Within PET-OMAD-S (machine-learned potential), Sr2Pt5Mg5 [Amm2] is found to have a ΔEf of -0.6 eV/atom.

Within PBEsol, rhombohedral lithium osmium oxide (LiOsO3) [No. 167] is found to have a cell volume per atom of 10 Å^3/atom.

ZrMo2 Laves phase (uniaxially strained by +1.6% along [110]) was studied in EAM (force field), where its cell volume per atom equals 18 Å^3/atom. In experiments on unstrained ZrMo2 (Fd-3m), the volume is 18.20 Å³/atom (diffraction).

Within SevenNet-l3i5 (machine-learned potential), Ru2FeSn [Fm-3m] is found to have a frequency of the lowest Γ-point optical mode (negative values denote imaginary frequencies) of 125.8 cm⁻¹.

rhombohedral B4N3P [No. 166] (shear strain of +4.5% between the [1-100] and [11-20] directions) was studied in GFN1-xTB (tight binding) (remark: doubtful), where its hole conductivity effective mass (directional harmonic mean) equals 1.590 m_e.

Within r2SCAN, tetragonal Co-Al compound CoAl2 [No. 139] is found to have a ΔEf of -0.4 eV/atom.

CuSn3O4 [P4mm] (+4.5% biaxial strain in the (100) plane, other dimensions held) was studied in rev-vdW-DF2, where its density of states N(E) averaged over approximately EF ± 0.2 eV equals 0.246 states/eV per atom and its average in-plane stress (tensile positive) equals 3.257 GPa.

B3ScAl2N6 [P31m] was studied in PET-MAD-S 1.6 (machine-learned potential), where its stiffness matrix element C11 equals 183.9 GPa, its stiffness matrix element C12 equals 322.6 GPa, its stiffness matrix element C13 equals 142.8 GPa, its stiffness matrix element C33 equals 601.6 GPa and its stiffness matrix element C44 equals 18.14 GPa.

trigonal CuAlNF [No. 156] was studied in BLYP, where its average electron effective mass equals 0.51 m_e.

cubic cadmium zinc indium oxide (CdZnIn4O8) [No. 216] was studied in SevenNet-0 (machine-learned potential), where its cell volume per atom equals 14 Å^3/atom.

Within r2SCAN, cubic strontium lead niobium oxide (Sr2PbNbO6) [No. 225] is found to have a density of 6.302 g/cm³, a mean nearest-neighbor separation of 2.202 Å, a lattice parameter a of 8.444 Å and an average nearest-neighbor distance at the 6-coordinate Nb site of 1.970 Å.

Within LDA, hexagonal zirconium indium silicide (Zr2InSi) [No. 194] is found to have a density of states N(E) averaged over approximately EF ± 0.2 eV of 0.619 states/eV per atom.

Within LDA, hexagonal Sc-Ta-Al compound Sc2Ta2Al3 [No. 191] (remark: doubtful: it includes the strain energy of another functional's geometry) is found to have a ΔEf of -0.3 eV/atom.

B3 AlP was studied in GW (G0W0@PBEsol), where its calculated min. direct gap equals 4.175 eV. Experimentally, AlP (F-43m) has a smallest direct gap of 3.6 eV (298 K, at zone centre).

tetragonal barium calcium tungsten oxide (BaCaW2O8) [No. 82] was studied in r2SCAN (remark: doubtful), where its average electron effective mass equals 2.11 m_e.

Within PBE, rhombohedral copper chromium oxide (CuCrO2) [No. 166] (under 6 GPa) is found to have a cell volume per atom of 11 Å^3/atom. In experiments on CuCrO2 (R-3m) at ambient pressure, the volume is 10.91 Å³/atom (diffraction).

Within vdW-DF-cx, a sheet of Mg2FeO6 (remark: doubtful: the run may have ended in a false, metastable or unconverged electronic or spin state) is found to have a density of states N(E) averaged over approximately EF ± 0.2 eV of 1.444 states/eV per atom, a spin polarisation in the vicinity of the Fermi level of 3.54 % and a maximum local spin moment of 2.226 μ_B.

Within LDA, orthorhombic Cd-Ga-Pb compound CdGa2Pb2 [No. 65] is found to have a density of states N(E) averaged over approximately EF ± 0.2 eV of 0.489 states/eV per atom.

monoclinic nickel germanide (Ni5Ge3) [No. 15] was studied in PBEsol, where its lattice parameter a equals 10.70 Å, its b lattice parameter equals 6.658 Å, its lattice constant c equals 6.288 Å, its density equals 8.838 g/cm³, its mean nearest-neighbor separation equals 2.361 Å and its conventional unit-cell parameter β equals 120.9 deg.

Within PET-OMat-S (machine-learned potential), rhombohedral silver gold bromide (AgAuBr2) [No. 166] is found to have a frequency of the lowest Γ-point optical mode (negative values denote imaginary frequencies) of -60.38 cm⁻¹.

trigonal Cd2AsCl [No. 156] ((0001) in-plane biaxial strain of -1.2%) was studied in CHGNet 0.3.0 (machine-learned potential) (remark: without LO-TO splitting), where its top zone-centre optical mode equals 157 cm⁻¹.

Within SevenNet-0 (machine-learned potential), monoclinic copper zinc cadmium oxide (CuZn2CdO4) [No. 6] is found to have a ΔEf of -1.1 eV/atom.

Within PBEsol, hexagonal Ce-Au-Sn compound CeAuSn [No. 186] (uniaxially strained by -1% along [0001]) is found to have a magnetization M of 0.3 μ_B/atom.

Within PBEsol, Ti2MoPtSi4 [Pm] (at 16 GPa) is found to have a lattice parameter a of 4.560 Å, a b lattice parameter of 3.909 Å, a lattice constant c of 6.062 Å, a density of 7.760 g/cm³, a mean nearest-neighbor separation of 2.417 Å and a minimum first-shell coordination distance d_min of Si of 2.397 Å.